Sn4SI6 (C2/m): theory against experiment

Volume
- calculated, r2SCAN+rVV10: 35.82 Å³/atom
- experiment: 35.67 Å³/atom (diffraction)